First-principles data

compound & space group & system & theory & remark & result & experimental value \\
\hline
full-Heusler SnPd$_2$Mn & - & - & HSE12s & - & density of states within about 0.2 eV of the Fermi level 0.293 states/eV per atom; spin polarisation near the Fermi level -6.77 %; largest spin moment on one atom 4.494 μB & ordered moment 4.23 μB (for Mn, magnetic and neutron diffraction study) \\
Co2Ag3Al2 & C2/m & -2.4% biaxial strain in the (001) plane & r²SCAN & - & density of states within about 0.2 eV of the Fermi level 0.549 states/eV per atom; energy relative to the unstrained cell 6.234 meV/atom; mean in-plane stress, positive in tension -3.039 GPa & - \\
GaNaAs & C2/m & - & LDA & doubtful: it includes the strain energy of another functional's geometry & energy of formation -0.38 eV per atom & - \\
Au1 Dy1 Pd4 & #216 & - & HISS & doubtful: the cell isn't fully relaxed & density of states within about 0.2 eV of the Fermi level 1.292 states/eV per atom; spin polarisation near the Fermi level -82.23 %; largest spin moment on one atom 5.029 μB & - \\